{"formula": "Fe5Pt4Ni", "sg": "Pmmm", "xc": "PBEsol", "crystallographic density D_x [g/cc]": 14.37, "mean NN distance [angstrom]": 2.564, "a [angstrom]": 2.659, "b [angstrom]": 3.676, "lattice parameter c [angstrom]": 13.22, "avg. NN distance at the Fe site (12 neighbors) [angstrom]": 2.635}
{"formula": "cubic NbCoCu₄", "sg": "F4̄3m", "case": "(001) in-plane biaxial strain of -1.5%", "xc": "BEEF-vdW", "strain energy [meV atom⁻¹]": 5.583, "average in-plane stress (tensile positive) [GPa]": -4.579}
{"formula": "tetragonal PdNi₃Ge₂", "sg": "P4mm", "xc": "HSE06", "remark": "doubtful: it includes the strain energy of another functional's geometry", "E_f [eV/atom]": -0.42}
{"formula": "C3H3N7O3", "sg": "P-1", "case": "-0.8% biaxial strain in the (100) plane", "xc": "CAM-B3LYP", "theoretical minimum direct band gap [eV]": 7.494}
{"formula": "orthorhombic C₅H₅NO₃", "sg": "Pnma", "case": "at 1 GPa", "xc": "r2SCAN+D3(BJ)", "remark": "without LO-TO splitting", "ω_max(Γ) [1/cm]": 3224}
{"formula": "monoclinic Co₃Ga₂SnGe", "sg": "C2/c", "case": "ferromagnetic", "xc": "r²SCAN", "volume [Å^3/atom]": 14.0}
{"formula": "Na2Se", "sg": "Pn-3m", "experiment": "Na2Se (Fm-3m): volume 26.31 Å³/atom (diffraction)", "xc": "HSE06", "volume [Å^3/atom]": 40.8}
{"formula": "tetragonal IrPt", "sg": "I4₁/amd", "xc": "PBEsol", "crystallographic density D_x [g/cc]": 22.16, "mean NN distance [angstrom]": 2.736, "a [angstrom]": 3.869, "lattice parameter c [angstrom]": 7.757, "avg. NN distance at the Pt site (12 neighbors) [angstrom]": 2.738}